Computed values

Task: estimate the PBEsol result for AuNi2Ti (#225).
Answer: density 11.49 g/cm³, mean distance to the nearest neighbour 2.571 Å, lattice constant a 5.937 Å and mean distance from the Au site to its 8 nearest neighbours 2.571 Å

Task: estimate the PBE result for InAg4Ge (#187).
Answer: density 8.912 g/cm³, mean distance to the nearest neighbour 2.807 Å, lattice constant a 4.770 Å, lattice constant c 5.853 Å and mean distance from the Ag site to its first shell of neighbours 2.978 Å

Task: estimate the PBE result for Bi3La2Ba3 (#115).
Answer: density 6.576 g/cm³, mean distance to the nearest neighbour 3.508 Å, lattice constant a 4.866 Å, lattice constant c 14.04 Å and mean distance from the La site to its first shell of neighbours 3.456 Å

Task: estimate the PBEsol result for SnZnO3 (#62).
Answer: density 6.961 g/cm³, mean distance to the nearest neighbour 2.016 Å, lattice constant a 5.323 Å, lattice constant b 7.832 Å, lattice constant c 5.312 Å and shortest distance from Sn to another atom 2.039 Å

Q: What does r²SCAN+D3(BJ) give for Bi2Se2ICl (#31)?
A: The density is 6.642 g/cm³, the mean distance to the nearest neighbour is 2.836 Å, the lattice constant a is 4.149 Å, the lattice constant b is 8.668 Å, the lattice constant c is 10.27 Å and the mean distance from the Se site to its 3 nearest neighbours is 2.810 Å.

Q: What does PBE give for CrNaO2 (#12)?
A: The density is 4.266 g/cm³, the mean distance to the nearest neighbour is 2.112 Å, the lattice constant a is 5.136 Å, the lattice constant b is 3.018 Å, the lattice constant c is 5.652 Å and the β of the conventional cell is 108.0 °.

Q: What does PBE+D3(BJ) give for ordered MoS1.5Se0.5 (#11)?
A: The density is 5.674 g/cm³, the mean distance to the nearest neighbour is 2.419 Å, the lattice constant a is 5.502 Å, the lattice constant b is 3.179 Å, the lattice constant c is 12.28 Å and the β of the conventional cell is 90.46 °.

Task: estimate the PBEsol result for Zn2Mn2AsSb (P4mm).
Answer: density 7.810 g/cm³, mean distance to the nearest neighbour 2.568 Å, lattice constant a 3.542 Å, lattice constant c 7.409 Å and mean distance from the Zn site to its 12 nearest neighbours 2.810 Å

Q: What does PBEsol give for cubic perovskite TaSrO3?
A: The density is 8.075 g/cm³, the mean distance to the nearest neighbour is 2.178 Å, the lattice constant a is 4.023 Å and the mean distance from the Ta site to its 6 nearest neighbours is 2.011 Å.
Experiment gives TaSrO3 (Pm-3m) a = 4.05 Å (film, 74 nm, FFT of cross-sectional TEM image).

Task: estimate the PBEsol result for SiAl6 (#12).
Answer: density 2.848 g/cm³, mean distance to the nearest neighbour 2.784 Å, lattice constant a 9.311 Å, lattice constant b 2.820 Å, lattice constant c 8.485 Å and β of the conventional cell 95.99 °

Q: What does PBEsol give for Nb5HfC3Ge3 (#156)?
A: The density is 7.344 g/cm³, the mean distance to the nearest neighbour is 2.266 Å, the lattice constant a is 3.193 Å, the lattice constant c is 22.98 Å and the mean distance from the Nb site to its first shell of neighbours is 2.205 Å.

Q: What does r2SCAN give for rhombohedral YOF (R-3m) (started as C2/m)?
A: The density is 5.230 g/cm³, the mean distance to the nearest neighbour is 2.314 Å, the lattice constant a is 3.797 Å, the lattice constant c is 18.90 Å and the shortest distance from Y to another atom is 2.262 Å.
Experiment gives it a density of 5.23 g/cm³ (rhombohedral, powder, X-ray density, X-ray diffraction) and a = 3.798, c = 18.886 Å (powder X-ray diffraction).

Q: What does PBEsol give for NiPtMnGe (#216)?
A: The density is 11.90 g/cm³, the mean distance to the nearest neighbour is 2.585 Å, the lattice constant a is 5.971 Å and the mean distance from the Pt site to its 8 nearest neighbours is 2.585 Å.

Q: What does PBE give for SnAs2S4 (#62)?
A: The density is 4.013 g/cm³, the mean distance to the nearest neighbour is 2.417 Å, the lattice constant a is 9.558 Å, the lattice constant b is 3.725 Å, the lattice constant c is 18.44 Å and the mean distance from the Sn site to its 6 nearest neighbours is 2.949 Å.

Q: What does r2SCAN give for Ni2LaSi2 (#139)?
A: The density is 6.382 g/cm³, the mean distance to the nearest neighbour is 2.499 Å, the lattice constant a is 4.095 Å, the lattice constant c is 9.698 Å and the mean distance from the Si site to its 4 nearest neighbours is 2.331 Å.
As measured, Ni2LaSi2 (I4/mmm) has a = 4.112, c = 9.712 Å (polycrystal, Guinier powder X-ray diffraction).

Q: What does PBEsol give for ZrMg4SiO8 (#12)?
A: The density is 3.801 g/cm³, the mean distance to the nearest neighbour is 1.901 Å, the lattice constant a is 10.36 Å, the lattice constant b is 5.924 Å, the lattice constant c is 6.006 Å and the β of the conventional cell is 125.2 °.

Q: What does PBEsol give for Mo3SiC4 (#215)?
A: The density is 6.278 g/cm³, the mean distance to the nearest neighbour is 1.931 Å, the lattice constant a is 4.583 Å and the mean distance from the Mo site to its 4 nearest neighbours is 2.024 Å.

Task: estimate the PBEsol result for SiPt (I-4m2).
Answer: density 12.09 g/cm³, mean distance to the nearest neighbour 2.467 Å, lattice constant a 4.742 Å, lattice constant c 2.727 Å and mean distance from the Pt site to its 6 nearest neighbours 2.554 Å
As measured, SiPt (MnP type, Pnma) has a density of 12.4 g/cm³.

Task: estimate the PBE result for PbZnPd4 (#187).
Answer: density 11.52 g/cm³, mean distance to the nearest neighbour 2.659 Å, lattice constant a 4.544 Å, lattice constant c 5.631 Å and mean distance from the Pd site to its first shell of neighbours 2.909 Å

Task: estimate the PBEsol result for ordered MgS0.75Te0.25 (#156).
Answer: density 2.678 g/cm³, mean distance to the nearest neighbour 2.483 Å, lattice constant a 4.155 Å, lattice constant c 13.31 Å and mean distance from the Mg site to its 4 nearest neighbours 2.536 Å

Q: What does PBE give for MnNaCs2F6 (#225)?
A: The density is 4.367 g/cm³, the mean distance to the nearest neighbour is 2.258 Å, the lattice constant a is 8.863 Å and the mean distance from the Mn site to its 6 nearest neighbours is 1.978 Å.
Experiment gives it a = 8.762 Å (cubic elpasolite, high-pressure form).

Q: What does r2SCAN give for bcc Cs (uniaxial strain ε = -2.4% along [001])?
A: The density is 1.798 g/cm³, the mean distance to the nearest neighbour is 5.424 Å, the shortest distance from Cs to its first shell of neighbours is 5.424 Å and the longest distance from Cs to its first shell of neighbours is 5.424 Å.
Experiment gives unstrained Cs (Im-3m) a density of 1.903 g/cm³ (273 K).

Task: estimate the PBE+D3(BJ) result for Re2SSe2Te (#156).
Answer: density 9.772 g/cm³, mean distance to the nearest neighbour 2.512 Å, lattice constant a 3.240 Å, lattice constant c 12.89 Å and mean distance from the Re site to its 6 nearest neighbours 2.550 Å

Q: What does PBEsol give for Hf2CN (R-3m)?
A: The density is 13.43 g/cm³, the mean distance to the nearest neighbour is 2.274 Å, the lattice constant a is 3.223 Å and the mean distance from the Hf site to its 6 nearest neighbours is 2.279 Å.